First-principles data

vdW-DF-cx gives substitutional bismuth on the silicon site in Pd₁₃Si₂ (space group P1̄) (1 in every 4 substituted) (remark: doubtful: it includes the strain energy of another functional's geometry) a substitution energy E_sub of 1.92 eV.
DFT (r2SCAN) predicts that substitutional carbon on the nitrogen site in Ba₂RuZnN (space group P4/mmm) (1 in every 6 substituted) has a N(E) within ~0.4 eV of EF of 0.528 states/eV per atom.
DFT (r2SCAN) gives Fe₈Ni(110) (space group I4/mmm) (11.9 Å thick film) a mean nearest-neighbour distance of 2.456 Å, a slab thickness between the outermost nuclei of 10.05 Å and a minimum nearest-neighbour distance of 2.449 Å.
DFT (r2SCAN) predicts that substitutional germanium on the gallium site (site 4 of 9) in Ir₂Ga₉ (space group Pc) (1 in every 36 substituted) has a lattice parameter a of 6.441 Å, a b of 6.401 Å, a lattice parameter c of 8.756 Å, an average distance from the dopant site to its 12 nearest neighbors of 2.907 Å and a relative change in volume per atom of -0.067 %.
r2SCAN+D4 predicts that CdHg₄Se₂Te₃(100) (space group I4̄m2) (4.5 Å thick film) (remark: doubtful: it includes the strain energy of another functional's geometry) has a surface energy σ of 0.23 J/m2.
DFT (r2SCAN) gives a neutral platinum-site vacancy (site 3 of 5) in HfMn₃Pt₁₂ (space group P4/mmm) (32-atom host supercell, chemical potentials taken from the elemental phases) an E_form of 1.97 eV.
r2SCAN+SOC gives substitutional antimony on the mercury site in In₄HgSeTe₂ (space group P2/m) (1 in every 4 substituted) a N(E) within ~0.4 eV of EF of 0.341 states/eV per atom.
rVV10 predicts that NbWV₂S₈ (space group Pmm2) has a N(E) within ~0.4 eV of EF of 0.476 states/eV per atom, a spin polarization around the Fermi energy of -15.59 % and a maximum local spin moment of 0.980 Bohr magnetons.
TM predicts that HfPdGe (space group P6₃mc) has a N(E) within ~0.4 eV of EF of 0.258 states/eV per atom.
optB88-vdW gives substitutional magnesium in gray tin (Sn) (1 in every 32 substituted) a substitution energy E_sub of 0.51 eV.
DFT (PBEsol) predicts that NiCu(001) (space group I4₁/amd) (12.2 Å thick film) has a mean nearest-neighbour distance of 2.445 Å, a slab thickness between the outermost nuclei of 10.46 Å and a minimum nearest-neighbour distance of 2.404 Å.
hybrid DFT (HSE06) gives Mo₂Ru₃Co₃ (space group P6̄m2) a N(E) within ~0.4 eV of EF of 0.452 states/eV per atom.
DFT (r2SCAN) gives a neutral silver-on-tin antisite defect in Ag₅In₂Sn (space group Pmmm) (32 atoms per supercell) an average outward relaxation of the first-neighbor shell around the defect of -0.078 Å and a maximum atomic displacement in the host lattice of 0.102 Å.
PET-OMat-S (machine-learned potential) predicts that Mg₆W₃O₁₄N (space group Cm) (closely spaced dopants) has an E_int of the pair (< 0 for attraction) of -2.180 eV.
hybrid DFT (HSE06) gives neutral oxygen at an interstitial site in BaPt₂CuGa₄ (space group R3̄m) (32-atom host supercell, chemical potentials taken from the elemental phases) (remark: doubtful: it includes the strain energy of another functional's geometry) an E_form of -3.44 eV.
DFT (PBEsol) predicts that neutral argon at an interstitial site in Sr₂ZnAsBi (space group P2₁/m) (30-atom host supercell, chemical potentials taken from the elemental phases) (remark: doubtful: it relaxed to a cell whose proportions differ from the given one's by over 8%) has an E_form of 1.81 eV.
DFT (PBEsol) predicts that BaS (space group F-43m) has a volume of 42.0 Å³/atom. When BaS (Fm-3m) is measured, the volume is 32.58 Å³/atom (diffraction).
optB88-vdW predicts that Y₂Au₂Bi(100) (space group P4/mbm) (11.8 Å thick film) (remark: doubtful: it includes the strain energy of another functional's geometry) has a surface energy σ of 1.15 J/m2.
hybrid DFT (HSE06) predicts that a neutral sulfur-site vacancy (next to 1 Be, 1 Cd and 2 Zn) in Be₂Cd₂Zn₃S₇ (space group Cm) (42-atom host supercell, chemical potentials taken from the elemental phases) (remark: doubtful: it includes the strain energy of another functional's geometry) has an E_form of 3.44 eV.
mTASK predicts that neutral oxygen at an interstitial site in Ga₅P₄Sb (space group I4̄) (30 atoms per supercell) has a theoretical largest gap near EF of 2.123 eV and a theoretical energy gap between occupied and unoccupied states of 2.123 eV.
DFT (r2SCAN) predicts that substitutional copper on the silver site in Ti₄AgC₃ (space group P6₃/mmc) (25% Cu-doped) has a lattice parameter a of 3.070 Å, a lattice parameter c of 23.59 Å, an average distance from the dopant site to its 12 nearest neighbors of 2.883 Å and a relative change in volume per atom of -1.349 %.
hybrid DFT (HSE06) predicts that a neutral tungsten-on-zinc antisite defect in Nb₆WZn (space group I4/mmm) (32-atom host supercell, chemical potentials taken from the elemental phases) (remark: doubtful: it includes the strain energy of another functional's geometry) has an E_form of -0.76 eV.
HSEsol gives a neutral selenium-on-tellurium antisite defect (4-fold site) in BaTeSe (space group Imm2) (36 atoms per supercell) a N(E) within ~0.4 eV of EF of 0.148 states/eV per atom.
TPSS gives a neutral aluminum-on-nickel antisite defect in NiAl₅ (space group I4/mcm) (supercell size: 48 atoms, chemical potential limit: Ni-rich) (remark: doubtful: it includes the strain energy of another functional's geometry) an E_form of 3.05 eV.
TASK gives TiVRhGa (space group F4̄3m) a maximum local spin moment of 2.474 Bohr magnetons.
DFT (PBEsol) predicts that a neutral Ru vacancy in RuIr2Co (space group I-4m2) (32-atom cell) has a N(E) within ~0.4 eV of EF of 1.214 states/eV per atom, a spin polarization around the Fermi energy of -0.30 %, a total spin magnetic moment of the cell of 1.912 Bohr magnetons and a maximum local spin moment of 0.639 Bohr magnetons.
DFT (r2SCAN) gives a neutral lanthanum-site vacancy (site 4 of 5) in La₁₂Y₃In (space group P4/mmm) (32-atom host supercell, chemical potentials taken from the elemental phases) an E_form of 1.66 eV.
EAM (force field) gives the (010) surface of Ag2CuAl2 (space group Imm2) (5.6 Å film) a surface energy σ of 1.12 J/m2.
vdW-DF-cx gives Ca₂VIr₃(101̄0) (space group P6₃/mmc) (9.5 Å thick film) (remark: doubtful: it includes the strain energy of another functional's geometry) a surface energy σ of 2.07 J/m2.
PET-OMAD-S (machine-learned potential) gives a neutral tin-site vacancy (4-fold site) in SnZnO₂ (space group P1̄) (32-atom host supercell, chemical potentials taken from the elemental phases) an E_form of 2.12 eV.
rMGGAC predicts that L21 HfNi₂Ga has a N(E) within ~0.2 eV of EF of 0.660 states/eV per atom and a mean carrier speed at the Fermi energy of 3.517 10⁵ m/s.
hybrid DFT (HSE06) predicts that the (010) surface of Pb5S2SeTe2 (space group C2/m) (6.5 Å film) has a theoretical Eg^dir of 0.794 eV.